First-principles data

Compound  Space group  Case  Functional  Remark  Result  observed
TaTiN3  Cmcm  -  GGA-PBEsol  -  crystal density 8.74 g/cm^3; energy relative to competing phases 84 meV per atom; DOS at EF 0.10 per eV per atom  -
AlGaTe2  Cmc21  -  an optimally tuned hybrid with spin-orbit coupling  -  calculated VBM–CBM gap 2.46 eV  -
Th10Pt8Sn5  Fmm2  interstitial H  r²SCAN  -  interstitial hydrogen binding energy 0.96 eV; V(host + one H atom) − V(host) 3.8 Å3; total magnetic moment of the cell with one extra H atom relative to the pristine cell -1.11 Bohr magnetons  -
Bi31GdO16Se32  P1  -  r2SCAN+rVV10  the magnetic order is undecided  largest atom-resolved magnetic moment 6.87 Bohr magnetons; μ_0M_s 0.04 T; energy by which FM order is favored over the best competing order 0.0 meV per magnetic atom  -
CdMgTe2  P-4m2  Sb_Te center  the study of a defect (r2SCAN+rVV10, against HSE06's band edges, with one trapped carrier's self-interaction removed)  -  defect formation enthalpy at mid-gap EF under the growth conditions most favourable to the defect 0.94 eV  -
GaInN2(101) surface  P-4m2  -  r²SCAN  may be polar  surface energy γ 1.82 J m⁻²  -
Ni3Sc(100) surface  P-4m2  -  r²SCAN  -  surface energy γ 2.05 J m⁻²  -
In2Mn3Cl8  C2/m  -  r2SCAN+rVV10  -  E_f -1.45 eV/atom  -
Al6Li2FrSb3Te6  P-4m2  -  r²SCAN  -  crystal density 4.46 g/cm^3; energy relative to competing phases 33 meV per atom  -
La2CaTe4  R-3m  -  r2SCAN+rVV10  -  bulk elastic modulus 26 GPa  -
germanium monosulfide  Pmmn  -  r2SCAN+rVV10  -  crystal density 3.66 g/cm^3; energy relative to competing phases 45 meV per atom; energy of cohesion 3.82 eV/atom  GeS (Pnma): cohesive energy = 715 kJ/mol (heats of formation); GeS (amorphous): density = 3.31 g/cm³ (freshly precipitated powder)
Cd2HgF6  Immm  -  r2SCAN+rVV10  -  E_f -2.24 eV/atom  -
AlZnCa2(011) surface  Pmc21  -  r²SCAN  on the second side of (011), with the saddle 0.14 eV below the gas  DFT-r2SCAN reaction barrier for NH3 dissociation starting from the free molecule and clean surface 0.00 eV  -
PbZr5ThBa  Cmcm  -  GGA-PBEsol  -  crystal density 7.83 g/cm^3; energy relative to competing phases 79 meV per atom; DOS at EF 1.12 per eV per atom  -
TaAsO4  I-4  -  r²SCAN  -  E_f -2.31 eV/atom  -
Zn2Pt6Ni(109) surface  I4/mmm  -  r²SCAN  -  r2SCAN-calculated hydrogen adsorption energy ΔE_H -0.60 eV; r2SCAN-calculated oxygen adsorption energy ΔE_O 0.60 eV; E_ads(H) − E_ads(O) (r2SCAN) -1.20 eV  -
beryllium telluride  P63mc  H_i center  r2SCAN+rVV10, against HSE06's band edges  -  deepest defect energy level (above the VBM or below the CBM, whichever is closer) 0.73 eV; defect donor level below the conduction band edge 2.15 eV; EA − EV 0.73 eV; H⁺ interstitial formation energy at the valence band edge 1.66 eV  -
Ti6NiPd  Pm-3  -  r²SCAN  the magnetic order is undecided  largest atom-resolved magnetic moment 0.29 Bohr magnetons; μ_0M_s 0.00 T; magnitude of the spin polarization at the Fermi level 0.00 %; energy by which FM order is favored over the best competing order -9 meV per magnetic atom  -
ThSiS4(100) surface  I-42d  -  GGA-PBEsol  -  surface energy γ 0.31 J m⁻²  -
Y7NaC4  P-6m2  -  r²SCAN  -  volume 23.5 Å^3/atom  -
magnesium fluoride  P2/m  -  HSE  -  calculated minimum direct energy gap 9.20 eV  MgF2 (P42/mnm): band gap = 12.4 eV (reflectance)
Be2HfC2  P-3m1  -  HSE  -  volume 9.1 Å^3/atom  -
beta-silicon nitride  -  -  HSE  -  calculated VBM–CBM gap 5.78 eV  Si3N4 (amorphous): band gap = 5.0 eV (298 K)
LaRbSiO4  Pnma  -  HSE  -  calculated VBM–CBM gap 6.41 eV  -